First-principles data

| crystal | symmetry | case | theory | remark | average volume per atom [Å3/atom] | measured |
|---|---|---|---|---|---|---|
| CoPb2TeO6 | #225 | - | GGA-PBE | not the ground state | 13.2 | volume = 12.82 Å³/atom (diffraction) |
| Ba2TaRuO6 | #123 | -3% uniaxial strain along [100] | MACE-MPA-0 (machine-learned potential) | - | 13.9 | - |
| CuCo2CrO4 | #12 | +0.5% biaxial strain in the (001) plane | GGA-PBEsol | - | 10.0 | - |
| Zn2STe | #156 | -2.25% biaxial strain in the (11-20) plane | PBE+D3(BJ) | - | 23.0 | - |
| TiWN2 | P-6m2 | P-6m2 order with 8% unlike pairs | GGA-PBEsol | - | 9.8 | - |
| beta-BiNbO4 | - | - | r²SCAN | - | 13.7 | volume = 13.55 Å³/atom (diffraction) |
| Ca2ZnN2 | #139 | - | GGA-PBEsol | - | 15.7 | volume = 16.26 Å³/atom (diffraction) |
| ZrSiC2 | #156 | +0.8% biaxial strain in the (0001) plane | r²SCAN | - | 13.5 | - |
| Zn5S3Se2 | #160 | at 1 GPa | Stillinger-Weber (force field) | - | 20.9 | - |
| RbZn2BO3H2 | #155 | - | GGA-PBE | - | 15.6 | - |
| ScAlTe2H2 | #25 | - | PET-OMat-S (machine-learned potential) | doubtful: it relaxed to a cell whose proportions differ from the given one's by over 8% | 18.0 | - |
| HgGe2Br6 | P-3m1 | - | rVV10 | - | 30.1 | - |